{"compound": "Ta3Sn", "space_group": "#221", "method": "DFT-r2SCAN", "V/N [Å^3/atom]": 19, "expt.": "Ta3Sn (Pm-3n): volume = 18.36 Å³/atom (diffraction)"}
{"compound": "indium monobismuthide", "space_group": "#129", "method": "DFT-PBE", "V/N [Å^3/atom]": 31, "expt.": "volume = 29.88 Å³/atom (diffraction)"}
{"compound": "ScMn6Ge6", "space_group": "#191", "method": "PET-OMat-S (machine-learned potential)", "V/N [Å^3/atom]": 14, "expt.": "volume = 14.33 Å³/atom (diffraction)"}
{"compound": "wurtzite gallium monophosphide", "system": "under 2 GPa pressure", "method": "LAK", "V/N [Å^3/atom]": 21, "expt.": "GaP (F-43m) at ambient pressure: volume = 20.24 Å³/atom (diffraction)"}
{"compound": "InAl3P2As2", "space_group": "P3m1", "method": "r2SCAN+D3(BJ)", "V/N [Å^3/atom]": 23}
{"compound": "Bi2SbSe3", "space_group": "#156", "method": "PBE+D3(BJ)", "V/N [Å^3/atom]": 28}
{"compound": "caesium chloride", "space_group": "#221", "method": "PET-OMAD-S (machine-learned potential)", "V/N [Å^3/atom]": 34, "expt.": "volume = 34.84 Å³/atom (diffraction)"}
{"compound": "ordered Si0.5Ge0.5", "space_group": "#187", "system": "-1.6% biaxial strain parallel to (0001)", "method": "DFT-r2SCAN", "V/N [Å^3/atom]": 21}
{"compound": "TiNbNi4Al2", "space_group": "#123", "method": "PET-OMat-S (machine-learned potential)", "V/N [Å^3/atom]": 13}
{"compound": "NiCrO4", "space_group": "Cmcm", "system": "+0.5% uniaxial strain along [100]", "method": "DFT-r2SCAN", "V/N [Å^3/atom]": 11, "expt.": "unstrained NiCrO4 (Cmcm): volume = 11.51 Å³/atom (diffraction)"}
{"compound": "Sr2RuNbO6", "space_group": "P4/mmm", "method": "MACE-MPA-0 (machine-learned potential)", "V/N [Å^3/atom]": 13}
{"compound": "CdCu3O4", "space_group": "#6", "method": "DFT-PBEsol", "V/N [Å^3/atom]": 12}
{"compound": "carbon dioxide", "space_group": "#154", "system": "under 5 GPa pressure", "method": "DFT-PBE", "V/N [Å^3/atom]": 7, "expt.": "CO2 (Pa-3) at ambient pressure: volume = 14.82 Å³/atom (150 K, diffraction)"}
{"compound": "rock-salt TiC", "space_group": "Fm-3m", "system": "-1% uniaxial strain along [001]", "method": "MEAM (force field)", "V/N [Å^3/atom]": 11, "expt.": "unstrained TiC (Fm-3m): volume = 10.13 Å³/atom (diffraction)"}
{"compound": "ZrTi2V2N5", "space_group": "#71", "system": "+0.5% biaxial strain parallel to (001)", "method": "DFT-PBE", "V/N [Å^3/atom]": 10}
{"compound": "Hf5Zr2N7", "space_group": "#12", "system": "under 9 GPa pressure", "method": "DFT-PBE", "V/N [Å^3/atom]": 11}